Computed values

[DFT (PBEsol)] BiCaS2Br (C2/m): mean atomic volume = 26.5 Å3/atom
[SevenNet-l3i5 (machine-learned potential)] Fe2Cu2Sr3O5S2 (I4/mmm), +2% isotropic strain within the (001) plane: mean atomic volume = 15.2 Å3/atom
[DFT (PBEsol)] Ga6Al2Sc (P6/mmm): mean atomic volume = 17.1 Å3/atom
[DFT (r2SCAN)] CsAsH (C2/m): mean atomic volume = 29.7 Å3/atom
[MACE-MPA-0 (machine-learned potential)] TiHf2O (Cc): mean atomic volume = 16.1 Å3/atom
[DFT (PBEsol)] SnZnY (P63/mmc), +0.5% isotropic strain within the (0001) plane: mean atomic volume = 21.8 Å3/atom
[BLYP] Mg6Si2NF (Fm-3m), +0.8% biaxial strain in the (111) plane: mean atomic volume = 16.8 Å3/atom
[DFT (r2SCAN)] ordered Hf1.5Ti1.5Ir (R32): mean atomic volume = 17.4 Å3/atom
[DFT (PBEsol)] BaRhCoSn2 (P4/nmm): mean atomic volume = 21.6 Å3/atom
[DFT (PBEsol)] ZrTeSe (P1): mean atomic volume = 23.3 Å3/atom
[DFT (r2SCAN)] 2H delafossite copper aluminum dioxide, uniaxial strain ε = +0.8% along [11-20]: mean atomic volume = 10.0 Å3/atom; vs measured: unstrained CuAlO2 (P63/mmc): volume 9.99 Å³/atom (diffraction)
[WC] caesium lead triiodide (CsPbI3) (Cmcm): mean atomic volume = 44.1 Å3/atom; vs measured: CsPbI3 (Pnma): volume 44.51 Å³/atom (295 K, diffraction)
[PET-MAD-S 1.6 (machine-learned potential)] TiV2Si2C5 (P3m1), +0.5% isotropic strain within the (0001) plane: mean atomic volume = 11.4 Å3/atom
[DFT (r2SCAN)] magnesium orthogermanate (Mg2GeO4) (Cmc21): mean atomic volume = 9.4 Å3/atom; vs measured: Mg2GeO4 (Fd-3m): volume 10.01 Å³/atom (diffraction)
[DFT (r2SCAN)] CuCo2VZr2 (P1): mean atomic volume = 14.5 Å3/atom
[r²SCAN-L] Al2Nb3 (P4/mbm), at 20 GPa: mean atomic volume = 15.5 Å3/atom
[DFT (PBEsol)] C4Si (R3m): mean atomic volume = 7.5 Å3/atom
[DFT (PBEsol)] InCu3AuNi (P3m1): mean atomic volume = 13.6 Å3/atom
[PET-OMAD-S+D3(BJ) (machine-learned potential)] C4H4Cl2 (P-1), at 1.5 GPa: mean atomic volume = 11.2 Å3/atom
[DFT (LDA)] InRh2Ta2 (I4/mmm): mean atomic volume = 16.2 Å3/atom
[DFT (PBEsol)] Mn2IrCo2CuAl2 (P-4m2), P-4m2 order with 67% unlike pairs: mean atomic volume = 12.2 Å3/atom
[hybrid DFT (HSE06)] Li4Rb3KTe4 (Fmm2): mean atomic volume = 31.9 Å3/atom
[WC] silver tetracyanoborate (AgBC4N4) (P-43m): mean atomic volume = 18.6 Å3/atom
[mBEEF] GeSb2Se2Te2 (R-3m): mean atomic volume = 26.0 Å3/atom
[PET-OMat-S (machine-learned potential)] W4Mo5 (P-3m1): mean atomic volume = 16.0 Å3/atom
[DFT (r2SCAN)] BaNb2O6 (Pmma), -1.6% biaxial strain in the (010) plane: mean atomic volume = 13.7 Å3/atom; vs measured: unstrained BaNb2O6 (P21/c): volume 13.86 Å³/atom (diffraction)
[MACE-MPA-0 (machine-learned potential)] niobium(II) oxide (NbO) (P-6m2): mean atomic volume = 11.2 Å3/atom; vs measured: NbO (Pm-3m): volume 12.44 Å³/atom (diffraction)
[r²SCAN+D3(BJ)] C16H10ZnN4O2 (P-1), +1.2% uniaxial strain along [100] (remark: doubtful: the cell isn't fully relaxed): mean atomic volume = 9.8 Å3/atom
[DFT (PBEsol)] VCsN2 (Fd-3m), uniaxial strain ε = +1% along [110]: mean atomic volume = 17.9 Å3/atom
[DFT (r2SCAN)] YGeTeO6 (P312): mean atomic volume = 12.5 Å3/atom
[rVV10] C6H8N2Se2 (P21/c): mean atomic volume = 11.4 Å3/atom
[DFT (PBEsol)] FeMnLa2O6 (R-3): mean atomic volume = 11.4 Å3/atom